First-principles data

Cs4GaBr5 [I4]; PET-OMat-S (machine-learned potential) (remark: without LO-TO splitting); highest optical phonon frequency at Γ 125 cm^-1
tetragonal ordered Ca2Sb0.5As0.5 [P4/mmm, tetragonal]; PET-OMat-S (machine-learned potential) (remark: without LO-TO splitting); highest optical phonon frequency at Γ 202 cm^-1
orthorhombic Al5RhTi2 [Cmmm, orthorhombic]; PBEsol (remark: without LO-TO splitting); highest optical phonon frequency at Γ 378 cm^-1
Pd7Li [Fm-3m]; r2SCAN (remark: without LO-TO splitting); highest optical phonon frequency at Γ 323 cm^-1
rhombohedral ordered InSe0.75S0.25 [R3m, rhombohedral], (0001)-plane biaxial strain: +2%; rVV10 (remark: without LO-TO splitting); highest optical phonon frequency at Γ 233 cm^-1
Cu6Ga2N [Fm-3m]; PET-OMAD-S (machine-learned potential) (remark: without LO-TO splitting); highest optical phonon frequency at Γ 484 cm^-1
MgSn5 [P-62m], +1.5% uniaxial strain along [0001]; r2SCAN (remark: without LO-TO splitting); highest optical phonon frequency at Γ 142 cm^-1
RbPtO6I [P312]; MACE-MPA-0 (machine-learned potential) (remark: without LO-TO splitting); highest optical phonon frequency at Γ 589 cm^-1
B33 PdZr; PBEsol (remark: without LO-TO splitting); highest optical phonon frequency at Γ 187 cm^-1
AgCu2AuSn2 [I4mm], +3.6% shear strain between [110] and [001]; PBEsol (remark: without LO-TO splitting); highest optical phonon frequency at Γ 185 cm^-1
TaPt4 [I4/m]; PBEsol (remark: without LO-TO splitting); highest optical phonon frequency at Γ 157 cm^-1
tetragonal BNi2 [I4/mcm, tetragonal], at 3 gigapascals; PET-MAD-S 1.6 (machine-learned potential) (remark: without LO-TO splitting); highest optical phonon frequency at Γ 495 cm^-1
monoclinic N6Zn [P2_1/c, monoclinic]; CHGNet 0.3.0+D3(BJ) (machine-learned potential) (remark: without LO-TO splitting); highest optical phonon frequency at Γ 2294 cm^-1
orthorhombic AgK3O2 [Ibam, orthorhombic]; PBEsol (remark: without LO-TO splitting); highest optical phonon frequency at Γ 439 cm^-1
rock-salt SrO [Fm-3m], +1.6% biaxial strain in the (001) plane; PBEsol (remark: without LO-TO splitting); highest optical phonon frequency at Γ 231 cm^-1; vs observed: unstrained SrO (Fm-3m): highest zone-centre phonon 224 cm⁻¹
monoclinic Mg2Pd2Sc [C2/m, monoclinic], under uniaxial strain of +0.8% in the [001] direction; PET-OMAD-S (machine-learned potential) (remark: without LO-TO splitting); highest optical phonon frequency at Γ 284 cm^-1